Computed values

- TaV$_{2}$Nb$_{2}$Si$_{10}$ [No. 139], under 5 GPa pressure: PET-OMat-S (machine-learned potential) mean atomic volume 13.7 Å³/atom
- CoCu [No. 221]: r²SCAN mean atomic volume 11.2 Å³/atom
- BeCaTe2 [I-42d]: HSE06 mean atomic volume 28.8 Å³/atom
- LiCa$_{2}$RuO$_{6}$ [No. 87]: HSE06 (remark: doubtful: the cells may differ in a second way, such as a distortion that only some of them made, so their differences needn't come from the stated change) mean atomic volume 11.0 Å³/atom
- Ni$_{2}$BiSbO$_{8}$ [No. 44]: r²SCAN mean atomic volume 11.1 Å³/atom
- Ta$_{4}$NbV$_{3}$Fe$_{4}$ [No. 10]: vdW-DF2 mean atomic volume 15.1 Å³/atom
- Ti$_{2}$Ga [No. 63]: r²SCAN mean atomic volume 16.1 Å³/atom [measured: Ti2Ga (P63/mmc): volume = 16.15 Å³/atom (diffraction)]
- ordered Mg$_{0.625}$Hg$_{0.375}$ [No. 65]: PBEsol mean atomic volume 20.5 Å³/atom [measured: Mg0.625Hg0.375 (P63/mcm): volume = 21.90 Å³/atom (diffraction)]
- Pb$_{2}$HgS$_{2}$Br$_{2}$ [No. 12]: SCAN+rVV10 mean atomic volume 29.8 Å³/atom
- RbGaBiH [No. 156]: r²SCAN mean atomic volume 27.8 Å³/atom
- BaZrAs$_{2}$ [No. 194], under biaxial strain of +0.5% in the (10$\bar{1}$0) plane: r²SCAN mean atomic volume 27.0 Å³/atom
- ordered ScP$_{0.5}$Sb$_{0.5}$ [No. 194]: TM mean atomic volume 21.4 Å³/atom
- Ba2SnTe3 [C2/c], -0.75% biaxial strain in the (001) plane: PBEsol mean atomic volume 38.7 Å³/atom
- Mg$_{2}$HfGa [No. 123]: HSEsol mean atomic volume 18.7 Å³/atom
- MnNi6Hg [P-6m2]: PET-OMat-S (machine-learned potential) mean atomic volume 12.3 Å³/atom
- Pd$_{5}$NiGe$_{4}$ [No. 6], -0.75% [100] uniaxial strain: PBEsol mean atomic volume 15.2 Å³/atom
- Ga5Al3Se7S [P3m1], at 0.5 GPa: rev-vdW-DF2 mean atomic volume 24.1 Å³/atom
- FeNi$_{2}$Ga [No. 123]: PET-OMat-S (machine-learned potential) mean atomic volume 11.7 Å³/atom
- Ti$_{5}$Ru$_{3}$ [No. 229]: mBEEF mean atomic volume 14.8 Å³/atom
- Ti4Ag3 [I4/mmm]: GAM mean atomic volume 18.0 Å³/atom
- NaAgTa$_{2}$N$_{4}$ [No. 1]: PET-OMAD-S (machine-learned potential) mean atomic volume 14.8 Å³/atom
- anti-Ruddlesden–Popper Ca$_{4}$Bi$_{2}$O: WC mean atomic volume 25.9 Å³/atom
- BiOF [No. 166], under 6 GPa pressure: HSE06 mean atomic volume 14.6 Å³/atom [measured: BiOF (P4/nmm) at ambient pressure: volume = 14.57 Å³/atom (diffraction)]
- La$_{2}$Ni$_{4}$InSi$_{3}$ [No. 115], -4.5% [100] uniaxial strain: BEEF-vdW mean atomic volume 17.2 Å³/atom